Calculated properties

| crystal | symmetry | experimental value | method | volume [Å³ per atom] |
|---|---|---|---|---|
| Sc2Te3 | R-3c | Sc2Te3 (Fddd): volume 29.41 Å³/atom (298 K, diffraction) | GGA-PBEsol | 29 |
| MnPd2PtO6 | Cmmm | - | r²SCAN | 11 |